Computed values

At the r2SCAN level, the (10-10) surface of HP-LaPtSn shows a surface energy σ of 1.09 J/m². At the HSE06+TS (on r2SCAN+D4's structures) level, monoclinic NbTe2 (scheme: MBD-FI, parts: layers) shows an exfoliation energy from HSE06 with the Tkatchenko–Scheffler correction of 37.82 meV/Å^2. According to r2SCAN, Ti8Sn4ON3 (space group No. 164) has an atomic volume of 14.5 Å³ per atom. According to r2SCAN+rVV10, KPt2S3 (space group No. 166) has a K0 of 41 GPa. At the r2SCAN level, the (103) surface of BeCdSi2P4 (space group No. 82) (remark: may be polar) shows a surface energy σ of 0.99 J/m². According to r2SCAN+rVV10, CdTe (space group P6222) has an E_form of -0.45 eV per atom. In experiments on CdTe (zincblende, F-43m), the formation enthalpy is -22.1 kcal/mol. According to r2SCAN+rVV10, MnRh2Se4 (space group No. 12) has a ρ_calc of 7.04 g/cm³, a decomposition energy ΔEd (compound minus competing phases) of 29 meV per atom and an E_coh per atom of 4.31 eV per atom. According to r2SCAN, against HSE06's band edges, Pd on Al's site in ZnAlPSe (space group R3m) has a donor CTL below the CB minimum of 2.23 eV, an acceptor CTL w.r.t. VBM of 1.23 eV and a depth ΔE of the deepest defect level from the closer of Ec and Ev of 1.23 eV. According to r2SCAN, CdZn3Se4 (space group No. 121) has a K0 of 61 GPa. According to r2SCAN, Zr36C18O12N (space group No. 12) (spin-restricted) has an E_form of -1.71 eV per atom. According to r2SCAN, the (10-12) surface of Y5Ge3 (space group No. 193) has a surface energy σ of 1.16 J/m². According to r2SCAN, quasi-harmonic to first order, MgGaO(BO3) (space group Pnma) has a c-axis CTE at 300 K (r2SCAN) of 2.9 10⁻⁶/K. At the r2SCAN+rVV10 level, AlGeTe (space group No. 166) shows an atomic volume of 28.1 Å³ per atom. According to r2SCAN+rVV10, CaB2N2H10 (space group No. 5) has a K0 of 22 GPa. At the r2SCAN+rVV10 level, Hf4ZrN4 (space group No. 87) shows a magnetization M of 0.00 μ_B/atom. According to HSE06, BaSrZnWO6 (space group No. 216) has a calculated smallest valence-to-conduction band separation at the same k-point of 4.60 eV and a calculated band gap including spin-orbit coupling of 4.41 eV. When BaSrZnWO6 (Fm-3m) is measured, the band gap is 3.5 eV (powder, 295 K, diffuse reflectance).